{"compound": "orthorhombic Al₂N₅Sc₃", "space_group": "Immm", "system": "C substitutional on N (next to 4 Al and 2 Sc), 10% C-doped", "method": "LDA", "remark": "doubtful", "M_tot per cell [μB]": 0.342, "maximum spin magnetic moment on a single atom [μB]": 0.112}
{"compound": "alpha-Ga₂O₃", "experimental value": "a = 4.979, c = 13.429 Å (α (corundum type), 297 K, X-ray diffraction)", "method": "PBEsol", "unit-cell edge length a [Å]": 5.006, "cell parameter along the c axis [Å]": 13.46}
{"compound": "monoclinic B₂Ir₂PdZn", "space_group": "Cc", "method": "LDA", "mean density of states in a window of roughly ±0.4 eV centred on E_F [states/eV per atom]": 0.289}
{"compound": "tetragonal In₂MoO₆", "space_group": "P4₂/mnm", "method": "PBE", "unit-cell edge length a [Å]": 4.875, "cell parameter along the c axis [Å]": 9.630, "ρ [g/cc]": 6.117, "⟨d_NN⟩ [Å]": 1.984, "smallest interatomic separation [Å]": 1.928}
{"compound": "Y3Sc4N7", "space_group": "R3m", "method": "MACE-MPA-0 (machine-learned potential)", "single-crystal elastic constant C44 [GPa]": 142.5, "Poisson's ratio (Hill)": 0.192}
{"compound": "CuPt-ordered AlGaAs2", "space_group": "R3m", "system": "(11-20) surface, 10.2 Å film", "method": "PBE", "E_vac − E_CBM [eV]": 4.3}
{"compound": "MoPt2-type Ni₂V(010) surface", "system": "d_slab = 3.5 Å", "method": "PBEsol", "work function [eV]": 4.7}
{"compound": "InP", "experimental value": "volume = 25.41 Å³/atom (diffraction)", "method": "SevenNet-0 (machine-learned potential)", "mean atomic volume [Å^3/atom]": 26}
{"compound": "cubic FeMn(110) surface", "space_group": "Pm3̄m", "system": "d_slab = 5.9 Å", "method": "SevenNet-0 (machine-learned potential)", "surface energy σ [J m⁻²]": 1.5}
{"compound": "orthorhombic BaO₁₂SrTe₄", "space_group": "Amm2", "method": "PBEsol", "remark": "doubtful: the cell and its end members may not have kept one structure", "alloy formation enthalpy from the Cmcm parent compounds BaTe₂O₆ and SrTe₂O₆ [meV atom⁻¹]": 1.056}
{"compound": "rhombohedral BiGa₂Sb", "space_group": "R3m", "method": "PBEsol", "remark": "doubtful", "mean density of states in a window of roughly ±0.2 eV centred on E_F [states/eV per atom]": 0.071}
{"compound": "BaCdOSe", "space_group": "Pm", "method": "HSE03", "theoretical energy gap [eV]": 1.1}
{"compound": "Nb2WVO8", "space_group": "Cmm2", "method": "HSE03", "remark": "not the ground state", "maximum spin magnetic moment on a single atom [μB]": 1.482}
{"compound": "HfZr3S2Se4Te2", "system": "sheet", "method": "optB88-vdW", "remark": "doubtful: it includes the strain energy of another functional's geometry", "E_f [eV/atom]": -1.3}
{"compound": "CoCuAl", "space_group": "F-43m", "method": "PBE", "mean density of states in a window of roughly ±0.4 eV centred on E_F [states/eV per atom]": 1.071, "spin polarization near E_F [%]": -44.37, "maximum spin magnetic moment on a single atom [μB]": 0.704}
{"compound": "FeCu", "space_group": "P4/mmm", "system": "(110) surface, 5.2 Å film", "method": "PBE", "work function [eV]": 4.2}
{"compound": "monoclinic Ni₃Sn₄", "space_group": "C2/m", "experimental value": "formation enthalpy = -168 kJ/mol, or -0.249 eV per atom", "method": "optB88-vdW", "E_f [eV/atom]": -0.1}
{"compound": "InGaAlAs3", "space_group": "Imm2", "method": "PBEsol", "theoretical energy gap [eV]": 0.4}
{"compound": "β-MoB2", "space_group": "R-3m", "method": "PBE", "mean density of states in a window of roughly ±0.4 eV centred on E_F [states/eV per atom]": 0.299}
{"compound": "MgZn4CdO6", "space_group": "C2", "method": "revPBE+D3(BJ)", "hole effective mass (harmonic mean over directions) [m_0]": 0.540}
{"compound": "F₄KY", "system": "slab model of the (112̄0) surface, ca. 8 Å thick, in the ordered crystal's own setting, outermost K sites occupied by Cs", "method": "r2SCAN", "IP [eV]": 7.7}
{"compound": "monoclinic Hf₂SSe₂Te", "space_group": "Pm", "system": "2D slab, layer count 2", "method": "r2SCAN+D3(BJ)", "cleaving energy [J m⁻²]": 0.3}
{"compound": "rhombohedral NiPt(112̄0) surface", "space_group": "R3̄m", "system": "d_slab = 9.3 Å", "method": "LDA", "work function [eV]": 5.3}
{"compound": "trigonal IPZn₂", "space_group": "P3m1", "method": "r2SCAN", "theoretical energy gap [eV]": 1.2}
{"compound": "AlN", "system": "slab model of the (101̄0) surface, ≈8 Å thick, Al → Sc substitution at the outermost Al sites", "method": "r2SCAN", "E_vac − E_CBM [eV]": 1.7}
{"compound": "Co3NiSi4", "space_group": "R3", "system": "Pt substituting for Ni, 1 in 4", "method": "MACE-MPA-0 (machine-learned potential)", "energy of substitution [eV]": 0.5}
{"compound": "NbSe2", "space_group": "P63/mmc", "experimental value": "band gap = 0 eV (a metal, no gap)", "method": "SCAN", "theoretical energy gap [eV]": 0.0}
{"compound": "Hf6ZrN7", "space_group": "C2/m", "method": "PBEsol", "mean density of states in a window of roughly ±0.4 eV centred on E_F [states/eV per atom]": 0.316}
{"compound": "orthorhombic GeSiW(001) surface", "space_group": "Cmcm", "system": "d_slab = 4.6 Å", "method": "PBEsol", "⟨d_NN⟩ [Å]": 2.562, "slab thickness between the outermost nuclei [Å]": 3.200, "smallest interatomic separation [Å]": 2.527}
{"compound": "PtPdTe4", "space_group": "P21/c", "system": "(001) surface, 6.6 Å film", "method": "PBEsol", "IP [eV]": 4.9}
{"compound": "monoclinic MoSe₄W", "space_group": "Pm", "system": "2D slab, layer count 4", "method": "r2SCAN+rVV10", "remark": "doubtful", "IP [eV]": 5.2}
{"compound": "monoclinic GePdPtSi(001) surface", "space_group": "P2₁/m", "system": "d_slab = 18.2 Å", "method": "PET-MAD-S 1.6 (machine-learned potential)", "surface energy σ [J m⁻²]": 1.0}